Computed values

Formula, Symmetry, System, Functional, Remark, Average volume per atom [Å³/atom], expt.
CuLi2O2, C2/c, -, PBEsol, -, 10.3, CuLi2O2 (Immm): volume 9.85 Å³/atom (diffraction)
PdNiSi2, Pmc21, -2.4% uniaxial strain along [100], PET-MAD-S 1.6 (machine-learned potential), -, 13.2, -
In4P3As, Amm2, -, r2SCAN, -, 26.4, -
GaInSe2, P3m1, uniaxial strain ε = -3% along [11-20], PET-MAD-S 1.6+D3(BJ) (machine-learned potential), -, 26.2, -
CdP4, P21/c, -, r2SCAN, -, 20.7, volume 20.67 Å³/atom (diffraction)
Pt2Ni, Fm-3m, -, r2SCAN, doubtful, 15.6, -
Ta2HfCaO8, P2, -, PBE, -, 12.7, -
NaInO, P4/mmm, +0.75% isotropic strain within the (001) plane, CHGNet 0.3.0 (machine-learned potential), -, 17.9, -
Sn2CuPt, Pnnm, -3% isotropic strain within the (001) plane, PET-OMAD-S (machine-learned potential), -, 18.6, -
Li6SiWTe8, P-42m, -, r2SCAN+rVV10, -, 33.6, -
cubic CsPbBr3, Pm-3m, +1.5% biaxial strain in the (111) plane, PET-OMat-S (machine-learned potential), -, 43.8, unstrained CsPbBr3 (Pm-3m): volume 40.45 Å³/atom (diffraction)
AlNi3Pd3Fe, P-4m2, -, PBEsol, -, 12.5, -
Sb2Se3, C2/m, -, r2SCAN+D3(BJ), -, 28.0, Sb2Se3 (Pnma): volume 26.92 Å³/atom (diffraction)
K2TeBrF6, Fm-3m, at 3 GPa, MACE-MPA-0 (machine-learned potential), -, 20.8, -
Mo2N, I41/amd, -, PET-OMat-S (machine-learned potential), -, 12.1, volume 11.76 Å³/atom (diffraction)
Zr2HfCN2, I4mm, +1.6% isotropic strain within the (001) plane, PBE, -, 12.6, -